Calculations on B₂NP (P4̄m2) with GFN1-xTB (tight binding) yield a volume of 8.9 Å³ per atom.
With PET-OMat-S (machine-learned potential), we obtain for alpha-AgGaO2 (R-3m) a mean lattice thermal conductivity at 300 K of 18.01 W/(m K), a lattice thermal conductivity across the c axis at 300 K of 15.46 W/(m K), a lattice thermal conductivity along the c axis at 300 K of 23.12 W/(m K) and a mean lattice thermal conductivity at 300 K with a single isotope of each element of 18.22 W/(m K).
With PBE+D4, we obtain for fcc calcium (+1% isotropic strain within the (111) plane) a volume of 41.9 Å³ per atom. Experimentally, unstrained Ca (Fm-3m) has a volume of 43.93 Å³/atom (298 K, diffraction).
With r2SCAN meta-GGA, we obtain for intermetallic TiTaW₂ (P4/mmm) an elastic Debye temperature of 274.3 K.
Calculations on Ga (Cmce) (-0.5% uniaxial strain along [100]) with PET-OMAD-S (machine-learned potential) yield an energy relative to the unstrained cell of 0.066 meV/atom and a uniaxial stress, positive in tension of -0.221 GPa.
Calculations on intermetallic LiNi₂Sn (Fm3̄m) with DFT (PBEsol) yield a density of states within about 0.2 eV of the Fermi level of 0.606 states/eV per atom, a mean Fermi velocity of 5.369 10⁵ m/s, a shear modulus (Hill average) of 30.28 GPa, a Young's modulus (Hill average) of 84.06 GPa, an elastic constant C11 of 131.8 GPa and an elastic constant C12 of 122.0 GPa.
With DFT (PBEsol), we obtain for geikielite (magnesium titanate) (external pressure of 7.5 GPa) a calculated band gap of 3.66 eV. When MgTiO3 (R-3) at ambient pressure is measured, the band gap is 3.7 eV (298 K).
With DFT (PBEsol), we obtain for LiIn (Pm-3m) a calculated band gap of 0.00 eV.